Computed values

Crystal	Symmetry	System	Method	Computed VBM–CBM gap [eV]	observed
orthorhombic HfWO5	Pmn2_1	P = 10 GPa	PBE0@PBE	3.0	-
CsCl-type AgLi	Pm-3m	-	WC	0.0	-
tetragonal CsBa2Br5	I4/mcm	-	HSE06@PBE	5.6	-
ZnLa2TiO6	R-3	-	DFT-HSE06	4.7	ZnLa2TiO6 (P21/c): band gap 3.9 eV (powder, diffuse reflectance)
tetragonal In2MnSnTe4	I-42m	-	revPBE	0.0	-
tetragonal MnAl2Te4	I-42m	strained +5.4% in shear between [001] and [100]	HSEsol	1.9	-
CaCO3	Pnma	-1% biaxial strain in the (010) plane	DFT-r2SCAN	5.4	-
ScIn2BN4	P3m1	-	PBEsol0	2.3	-
orthorhombic HfZrTiN3	Imm2	(001)-plane biaxial strain: +1.6%	DFT (LDA)	0.0	-
MgGeN2	P3m1	at 4 GPa	GW (G0W0 from PBE)	1.5	MgGeN2 (Pna21): band gap 4.28 eV (film, optical transmittance)
trigonal GaAlBN3	P3m1	P = 4 GPa	WC	2.9	-
InAl3As4	P-4m2	-	GW (G0W0 from PBE)	1.8	-